Q: What does r2SCAN+rVV10 give for triclinic As1 S5 Se1 (space group P1, #1)?
A: The exfoliation energy is 12.2 meV/Å^2.

Task: estimate the hybrid DFT (HSE06) result for triclinic Cu3 Se3 Zr1 (space group P-1, #2).
Answer: calculated lowest direct bandgap 0.80 eV and calculated SOC-corrected band gap 0.69 eV

Task: estimate the DFT (r2SCAN) result for tetragonal Hf1 Nb7 O32 Si8 (space group I-42m, #121).
Answer: density 5.07 g/cm^3, energy above the convex hull of competing phases 89 meV atom⁻¹ and cohesive energy per atom 6.63 eV/atom

Task: estimate the r2SCAN+U result for orthorhombic Ca3 Ni2 O7 (space group Cmc21, #36).
Answer: density 4.42 g/cm^3, energy above the convex hull of competing phases 76 meV atom⁻¹ and density of states at the Fermi energy 0.14 per eV per atom

Task: estimate the DFT (r2SCAN) result for zircon-type erbium orthovanadate(100) (remark: 4f levels left out).
Answer: valence band maximum below the vacuum level 7.63 eV

Q: What does r2SCAN+rVV10 give for monoclinic O6 Pb1 Ti2(110) (space group C2/m, #12)?
A: The surface energy per unit area is 1.06 J m⁻².

Task: estimate the r2SCAN, against HSE06's band edges result for interstitial F in 2H-SiC (space group P63mc).
Answer: donor ionisation energy (EC − ED) 2.35 eV, acceptor energy level EA measured from the top of the valence band 0.82 eV and ionisation energy of the defect's deepest level with respect to the closer band edge 0.82 eV

Q: What does band alignment (HSE06, as a correction to r2SCAN+rVV10) give for the (001) surface plane of monoclinic palladium selenite (PdSeO3) (space group P21/m, #11)?
A: The lower of the HSE06 electron and hole injection barriers from CdTe is 0.51 eV, the hybrid-functional (HSE06) hole barrier ΔEv from CdTe for the most stable surface is 0.68 eV and the electron injection barrier from CdTe at the most stable face (HSE06) is 0.51 eV.

Q: What does DFT (r2SCAN) give for monoclinic As1 Gd12 O28 Ta3 (space group C2/m, #12)?
A: The density is 8.34 g/cm^3, the energy above the convex hull of competing phases is 15 meV atom⁻¹ and the cohesive energy per atom is 6.99 eV/atom.

Q: What does r2SCAN+rVV10 give for orthorhombic As2 Cl9 Fr3 (space group Pnma, #62)?
A: The static dielectric constant ε0 is 16.9.

Q: What does DFT (r2SCAN) give for CaNiSi2O6 clinopyroxene?
A: The net magnetization is 0.00 μB/atom.

Task: estimate the DFT (r2SCAN) result for orthorhombic N3 Ti2 Zr1 (space group Immm, #71).
Answer: elastic shear modulus 173 GPa and modulus of elasticity in tension 429 GPa

Q: What does r2SCAN+rVV10 give for trigonal Bi2 Mg2 Sr1 (space group P-3m1, #164)?
A: The enthalpy of formation is -0.75 eV/atom.

Q: What does DFT (r2SCAN) give for the neutral nitrogen vacancy in triclinic Al3 Ba3 N5 (space group P-1, #2) (N-rich)?
A: The E_f is 3.59 eV.

Task: estimate the hybrid DFT (HSE06) result for BiMnVO5 (space group P-1).
Answer: calculated lowest direct bandgap 2.91 eV
Measurements on BiMnVO5 (P-1) find a band gap of 1.8 eV (powder, diffuse reflectance).

Task: estimate the DFT (r2SCAN) result for monoclinic Na2 Ni1 O4 Pb1 (space group P2/m, #10).
Answer: maximum on-site magnetic moment 1.65 μB, μ0M 0.00 T and energy of the lowest non-ferromagnetic order relative to the ferromagnetic state -5 meV per magnetic atom

Q: What does r2SCAN+rVV10 give for tetragonal Te2 Ti3 (space group I4/mmm, #139)?
A: The density is 6.01 g/cm^3, the cohesive energy per atom is 4.59 eV/atom and the density of states at the Fermi energy is 0.682 per eV per atom.

Q: What does r2SCAN+rVV10 give for cubic magnesium polonide (MgPo) (space group F-43m, #216)?
A: The V/N is 36.2 Å³/atom.

Task: estimate the DFT (r2SCAN) result for orthorhombic C1 F5 N1 S1 (space group Pnma, #62).
Answer: high-frequency dielectric constant ε∞ (r2SCAN) 2.01

Q: What does the study of adsorption in HSE06+D4 (starting from r2SCAN's structures) give for cubic Au3 Ga8 Pt1(110) (space group Pm-3m, #221)?
A: The CO adsorption energy (HSE06+D4) is -1.10 eV.

Task: estimate the r2SCAN+rVV10 result for tetragonal Ti1 V2 (space group I4/mmm, #139).
Answer: calculated Eg 0.00 eV

Q: What does DFT (r2SCAN) give for hexagonal N1 Sn3 Zr5 (space group P63/mcm, #193)?
A: The crystal elongation from the Wulff construction is 1, the equilibrium crystal shape (ECS) flatness is 1.05, the percentage of total facet area from the dominant form in the equilibrium morphology is 43.4 %, the area-averaged γ of the equilibrium crystal shape (ECS) is 1.50 J m⁻², the energy of formation for a particle 5 nanometres in size is -0.718 eV/atom and the sphericity of the equilibrium crystal shape is 0.96.

Task: estimate the DFT (r2SCAN) result for BaRh2B2 (space group I4/mmm).
Answer: V/N 17.5 Å³/atom
In the lab, BaRh2B2 (I4/mmm) shows a volume of 17.24 Å³/atom (diffraction).

Q: What does DFT (r2SCAN) give for orthorhombic Ir1 Lu1 Ni1 (space group Imma, #74)?
A: The K0 is 186 GPa.

Q: What does r2SCAN+U give for monoclinic Mn1 Ni1 O12 V4(110) (space group C2, #5)?
A: The surface energy per unit area is 0.40 J m⁻².

Q: What does DFT (r2SCAN) give for tetragonal B4 Ni1 Y1 (space group I4/mmm, #139)?
A: The enthalpy of formation is -0.63 eV/atom.

Q: What does a Pourbaix diagram (r2SCAN, with tabulated energies of ions and oxides) give for tetragonal Cu16 N32 Nb1 P15 (space group I-4, #82) (pH: 7)?
A: The aqueous decomposition free energy ΔG_pbx at 1.23 V and pH 7 is 2.81 eV/atom, the mole fraction of constituent elements other than O and H leached or evolved as gas at 1.23 V, pH 7 is 73 % and the PBR based on oxygen-containing solid products (pH 7, 1.23 V) is 0.6.

Task: estimate the hybrid DFT (HSE06) result for orthorhombic ordered Mg0.5Hg0.25Cd0.25Se (space group Pmn21, #31).
Answer: calculated Eg 2.06 eV

Task: estimate the DFT (r2SCAN) result for rhombohedral As1 Sc3 Te2 (space group R-3m, #166).
Answer: density 5.42 g/cm^3, energy above the convex hull of competing phases 6 meV atom⁻¹, cohesive energy per atom 4.72 eV/atom and density of states at the Fermi energy 0.72 per eV per atom

Task: estimate the DFT (r2SCAN) result for hexagonal Ba1 Nb4 O11(11-20) (space group P6322, #182) (remark: perhaps lowered by a distortion).
Answer: surface energy per unit area 0.87 J m⁻²

Q: What does DFT (r2SCAN) give for rhombohedral Ir3 Ru4(10-11) (space group R-3m, #166)?
A: The work function Φ is 5.01 eV.

Q: What does DFT (r2SCAN) give for rhombohedral Ba4 O6 Ru1 (space group R-3c, #167)?
A: The net magnetization is 0.00 μB/atom.